* Al6N3PAs2 [No. 8]: PBEsol atomic volume 15.2 A^3/atom
* zincblende CdTe [No. 216], -3% isotropic strain within the (001) plane: PBEsol (remark: without LO-TO splitting) highest-frequency Γ mode without LO–TO splitting 151 cm^-1; vs experimental value: unstrained CdTe (F-43m): highest zone-centre phonon = 141 cm⁻¹ (Raman scattering)
* CoPd [P3m1], -1.2% uniaxial strain along [0001]: PBE net magnetic moment μ 1.09 μB per atom; vs experimental value: unstrained CoPd (alloy, Fm-3m): saturation moment per atom = 1.165 μB (magnetic induction)
* TaZrC2 [P4/mmm], on the lattice of TaNbC2: LDA DOS within ~0.2 eV of E_F 0.267 states/eV per atom, mean magnitude of the group velocity on the Fermi surface 7.583 10⁵ m/s
* PbHfLaNaO6 [No. 216]: PBE average electron effective mass 0.40 m_e
* Mg6Cd2S5Se3 [No. 156], -1.5% isotropic strain within the (0001) plane: PBEsol atomic volume 24.0 A^3/atom
* GeSb2S4 [No. 119]: LAK heat of formation -0.10 eV atom⁻¹
* 2H-GaS, +1.5% isotropic strain within the (0001) plane: r2SCAN+D3(BJ) lowest Γ-point phonon frequency excluding acoustic modes (imaginary reported as negative) 22.88 cm^-1